Computed values

Formula	Symmetry	System	experiment	Method	Remark	Result
cubic BaCaRuAlO<sub>6</sub>	F-43m, No. 216	-	-	PBEsol+DMFT	not the ground state	computed energy band gap 0.87 eV
PtTl2F6	P-3m1	+1.5% uniaxial strain along [1-100]	-	r2SCAN	-	a-axis length 6.015 angstrom; c lattice constant 4.708 angstrom; D<sub>calc</sub> 8.167 g/cm3; mean distance to the closest neighbouring atom 2.166 angstrom; shortest Tl nearest-neighbour distance 2.887 angstrom; longest Tl bond length in the first coordination shell 3.037 angstrom
tetragonal C<sub>4</sub>H<sub>8</sub>I<sub>4</sub>Sn	P-42<sub>1</sub>c, No. 114	at 6 GPa	C4H8I4Sn (P-421c) at ambient pressure: volume = 19.25 Å³/atom (298 K, diffraction)	rVV10	-	atomic volume 14.9 A^3/atom
trigonal Hf<sub>3</sub>ZrSb<sub>2</sub>As<sub>2</sub>	P-3m1, No. 164	P-3m1 order with 20% unlike pairs	-	HSE06	doubtful: it includes the strain energy of another functional's geometry	relative energy vs. P3m1 ordering 0.014 meV per atom
triclinic Y<sub>2</sub>Al<sub>3</sub>InN<sub>6</sub>	P1, No. 1	-	-	PBEsol	-	ΔE<sub>f</sub> -1.18 eV per atom
trigonal Zr<sub>3</sub>TaGa<sub>2</sub>	P-3m1, No. 164	-	-	PET-OMat-S (machine-learned potential)	-	atomic volume 19.4 A^3/atom
trigonal Pb<sub>2</sub>CdBr<sub>6</sub>	P-31m, No. 162	-0.5% uniaxial strain along [11-20]	-	r2SCAN+rVV10	-	c lattice constant 6.350 angstrom; D<sub>calc</sub> 5.565 g/cm3; mean distance to the closest neighbouring atom 2.857 angstrom; shortest Br nearest-neighbour distance 2.805 angstrom; longest Br bond length in the first coordination shell 3.037 angstrom; average strain perpendicular to the loading direction 0.172 %
tetragonal Ba<sub>2</sub>TiRuO<sub>6</sub>	P4/mmm, No. 123	P4/mmm order with 67% unlike pairs	-	HSE06	-	electronic DOS in a window of about ±0.4 eV centered on the Fermi energy 0.318 states/eV per atom
MgHg3S2Se2	R3m	+1% biaxial strain in the (0001) plane	-	LDA	-	atomic volume 25.8 A^3/atom
orthorhombic GeSi<sub>5</sub>	C222, No. 21	-	-	GFN1-xTB (tight binding)	doubtful: the gap is so narrow that the bands may be inverted	directionally averaged hole effective mass (harmonic mean) 0.290 m_0
tetragonal K<sub>2</sub>SrCdSb<sub>2</sub>	P-4m2, No. 115	on the lattice of Rb2SrCdSb2	-	MS2	doubtful	directionally averaged hole effective mass (harmonic mean) 0.316 m_0
Mg2Sn2P3As	C2	-	-	r2SCAN	-	directionally averaged hole effective mass (harmonic mean) 0.289 m_0; Hill-averaged shear modulus G<sub>H</sub> 28.33 GPa; isotropic Young's modulus in the Voigt–Reuss–Hill (VRH) scheme 73.46 GPa; Poisson's ratio from the Hill-averaged bulk and shear moduli 0.297; v<sub>L</sub> (polycrystal) 5.164 km s⁻¹
MgCoCu2B	P4/mmm	-	-	PET-OMat-S (machine-learned potential)	-	elastic stiffness constant C<sub>44</sub> 35.34 GPa; Poisson's ratio from the Hill-averaged bulk and shear moduli 0.319; v<sub>L</sub> (polycrystal) 5.778 km s⁻¹; transverse elastic wave velocity in the polycrystal 2.977 km s⁻¹; Debye temperature derived from elastic moduli 432.2 K
rhombohedral Mg<sub>7</sub>Se<sub>5</sub>Te<sub>2</sub>	R3m, No. 160	-1% uniaxial strain along [11-20]	-	r2SCAN	-	a-axis length 4.305 angstrom; c lattice constant 74.08 angstrom; D<sub>calc</sub> 3.462 g/cm3; mean distance to the closest neighbouring atom 2.597 angstrom; shortest Mg nearest-neighbour distance 2.570 angstrom; longest Mg bond length in the first coordination shell 2.788 angstrom
brownmillerite-type Sr<sub>2</sub>In<sub>2</sub>O<sub>5</sub>	-	-1.6% biaxial strain in the (100) plane	-	PBEsol	-	computed energy band gap 0.90 eV
monoclinic AuAsSe	P2<sub>1</sub>/m, No. 11	at 3 GPa	-	r2SCAN	doubtful	electronic DOS in a window of about ±0.2 eV centered on the Fermi energy 0.372 states/eV per atom
Sr2IrPt3In4	P-4m2	-	-	LDA	doubtful: it includes the strain energy of another functional's geometry	ΔE<sub>f</sub> -0.56 eV per atom
orthorhombic MnFeCo<sub>2</sub>Pt<sub>4</sub>	Pmm2, No. 25	-	-	PBEsol	-	atomic volume 13.3 A^3/atom
tetragonal Ag<sub>2</sub>Bi<sub>2</sub>O<sub>2</sub>SSe	P4mm, No. 99	-	-	LDA	-	conduction-band effective mass 0.20 m_0
trigonal SrNb<sub>2</sub>Se<sub>6</sub>	P-31m, No. 162	-	-	BLYP	-	ΔE<sub>f</sub> -0.99 eV per atom
tetragonal YLu<sub>2</sub>Cu<sub>3</sub>	P4/mmm, No. 123	-	-	mBEEF	-	electronic DOS in a window of about ±0.2 eV centered on the Fermi energy 0.488 states/eV per atom
C9H8ClNO3	P-1	at 3 GPa	-	TASK	doubtful	directionally averaged hole effective mass (harmonic mean) 3.597 m_0
Ba2YFe3O8	P4/mmm	-1.5% biaxial strain in the (100) plane	-	CHGNet 0.3.0 (machine-learned potential)	-	atomic volume 13.4 A^3/atom
ZnO2	Fm-3m	-	-	TPSS	-	electronic DOS in a window of about ±0.2 eV centered on the Fermi energy 1.218 states/eV per atom; Fermi velocity averaged over the Fermi surface 2.897 10⁵ m/s
rhombohedral Al<sub>4</sub>BP<sub>5</sub>	R3m, No. 160	-	-	optB88-vdW	doubtful: it includes the strain energy of another functional's geometry	ΔE<sub>f</sub> -0.53 eV per atom
monoclinic GeSn<sub>8</sub>C	Cm, No. 8	-	-	r2SCAN	-	computed energy band gap 0.00 eV
monoclinic SbP	C2/m, No. 12	at 0.5 GPa	-	PBEsol	-	electronic DOS in a window of about ±0.2 eV centered on the Fermi energy 0.235 states/eV per atom; Fermi velocity averaged over the Fermi surface 9.494 10⁵ m/s
Nb5MoCu4	P4/mmm	-	-	PBEsol	-	atomic volume 14.9 A^3/atom
tetragonal HfTi<sub>5</sub>Sn<sub>4</sub>	P4/m, No. 83	-	-	HSEsol	-	electronic DOS in a window of about ±0.2 eV centered on the Fermi energy 0.579 states/eV per atom
tetragonal YTiTa<sub>2</sub>O<sub>8</sub>	I-4, No. 82	-	-	r2SCAN	-	ΔE<sub>f</sub> -3.30 eV per atom
cubic Sc<sub>2</sub>Ti<sub>2</sub>O<sub>7</sub>	Fd-3m, No. 227	-	-	N12	-	conduction-band effective mass 1.27 m_0
cubic Al<sub>3</sub>InN<sub>4</sub>	Pm-3m, No. 221	-	-	r2SCAN	-	a-axis length 4.249 angstrom; D<sub>calc</sub> 5.451 g/cm3; mean distance to the closest neighbouring atom 2.124 angstrom